Calculated properties

Calculations on Hg$_{4}$MgS$_{4}$Se (R3m) ((0001) in-plane biaxial strain of -0.8%) with PBEsol+D3(BJ) yield a volume of 24.9 Å³ per atom. Calculations on WN2 (P-6m2) (+2.4% biaxial strain in the (10-10) plane) with WC yield a volume of 9.8 Å³ per atom. Experimentally, unstrained WN2 (R-3m) has a volume of 13.18 Å³/atom (diffraction). With PET-OMat-S+D3(BJ) (machine-learned potential), we obtain for GaInS$_{2}$ (C2/c) a volume of 23.1 Å³ per atom. With r2SCAN+rVV10, we obtain for Be$_{2}$Li$_{3}$NaS$_{3}$Te (Cm) a volume of 18.2 Å³ per atom.